DFT results

| Crystal | Space group | experiment | Method | K$_0$ [GPa] |
|---|---|---|---|---|
| AlPO$_4$ | P2$_1$, No. 4 | AlPO4 (berlinite, P3121): bulk modulus = 29.3 GPa (single crystal, 298 K, adiabatic) | r2SCAN meta-GGA | 17 |
| Eu$_5$Pt$_2$ | C2/c, No. 15 | - | r2SCAN meta-GGA | 36 |
| Y$_4$CoAg$_3$ | P4/mmm, No. 123 | - | r2SCAN meta-GGA | 72 |
| La5Ru3Ge2 | I213 | - | r2SCAN meta-GGA | 79 |
| Bi$_2$O$_3$ | P-42$_1$c, No. 114 | bulk modulus = 38 GPa (powder, synchrotron X-ray diffraction in a diamond anvil cell) | r2SCAN meta-GGA | 35 |
| Ti$_8$InBi$_2$ | C2/m, No. 12 | - | r2SCAN meta-GGA | 99 |
| NiTi$_3$S$_6$ | R-3, No. 148 | - | r2SCAN meta-GGA | 67 |
| CrTi$_3$Se$_6$ | R-3, No. 148 | - | r2SCAN meta-GGA | 54 |
| K3AlP2 | P-1 | - | r²SCAN+rVV10 | 22 |
| Mg$_6$AgSn | P4/mmm, No. 123 | - | r2SCAN meta-GGA | 49 |
| Ta$_3$Nb$_2$Al | Cmmm, No. 65 | - | r2SCAN meta-GGA | 181 |
| ZnAl$_2$Te$_2$Se$_2$ | P1, No. 1 | - | r²SCAN+rVV10 | 42 |
| Mn3Al | Pmmm | - | r2SCAN meta-GGA | 84 |
| ScPd$_2$ZnGa$_2$ | P-3m1, No. 164 | - | r2SCAN meta-GGA | 112 |
| Co$_2$AlSi | P4/mmm, No. 123 | - | r2SCAN meta-GGA | 214 |
| VNi6Al | P4/mmm | - | r2SCAN meta-GGA | 222 |
| Fe$_2$Ga$_3$ | P-3m1, No. 164 | - | r2SCAN meta-GGA | 108 |
| MgPd$_3$Au$_2$ | Cmmm, No. 65 | - | r2SCAN meta-GGA | 148 |
| YAg$_2$Zn$_4$ | I4/mmm, No. 139 | - | r2SCAN meta-GGA | 94 |
| Na$_2$O$_2$·8H$_2$O | C2/c, No. 15 | - | r²SCAN+rVV10 | 31 |
| SrPdCuZn$_2$ | Imm2, No. 44 | - | r2SCAN meta-GGA | 70 |